Calculated properties

With r2SCAN+rVV10, we obtain for CdCl2-type cadmium bromide an average volume per atom of 29 Å3/atom.
With PBE+D3(BJ), we obtain for bismuth telluride [Pnma, no. 62] an average volume per atom of 33 Å3/atom. As measured, Bi2Te3 (R-3m) has a volume of 33.95 Å³/atom (diffraction).